First-principles data

[SevenNet-l3i5 (machine-learned potential)] ZnTe: G_VRH = 19.30 GPa, VRH Young's modulus = 50.71 GPa, C11 = 59.89 GPa, C12 = 38.23 GPa, C44 = 28.40 GPa [observed: shear modulus = 23.4 GPa, Young's modulus = 61.1 GPa, C11 = 71.3 GPa (cubic), C12 = 40.7 GPa (300 K), C44 = 30.8 GPa (cubic)]
[r2SCAN+D4] MgO in F-43m: G_VRH = 52.04 GPa, VRH Young's modulus = 137.8 GPa, C11 = 160.8 GPa, C12 = 115.6 GPa, C44 = 90.04 GPa [observed: MgO (cubic, Fm-3m): Young's modulus = 320 GPa; MgO (periclase (rocksalt), Fm-3m): shear modulus = 130.2 GPa (298 K, adiabatic)]
[r2SCAN meta-GGA] VFeSb in F-43m, on the lattice of NbFeSb (remark: doubtful): G_VRH = 19.63 GPa, VRH Young's modulus = 53.25 GPa, C11 = 150.7 GPa, C12 = 17.55 GPa, C44 = 5.80 GPa, largest on-site spin moment = 2.085 Bohr magnetons
[DFT-LDA] GaTlS2 in I4/mcm: G_VRH = 19.33 GPa, VRH Young's modulus = 50.42 GPa, C11 = 65.63 GPa, C12 = 24.08 GPa, C13 = 23.77 GPa
[GFN1-xTB (tight binding)] SnSi2 in P-3m1, fixed GeSi2 cell: G_VRH = 19.49 GPa, VRH Young's modulus = 55.06 GPa, C11 = 135.6 GPa, C12 = 98.00 GPa, C13 = 78.79 GPa, C33 = 163.6 GPa
[MACE-MPA-0 (machine-learned potential)] ScAlYLaO6 in R3: G_VRH = 60.77 GPa, VRH Young's modulus = 156.3 GPa, C11 = 246.2 GPa, C12 = 103.2 GPa, C13 = 53.39 GPa, C33 = 199.1 GPa
[GGA-PBEsol] Ga4PAs2Sb in P3m1: G_VRH = 37.70 GPa, VRH Young's modulus = 94.90 GPa, C11 = 118.9 GPa, C12 = 46.21 GPa, C13 = 28.86 GPa, C33 = 144.5 GPa
[Stillinger-Weber (force field)] Hg4SSe3 in Cm: G_VRH = 20.00 GPa, VRH Young's modulus = 53.56 GPa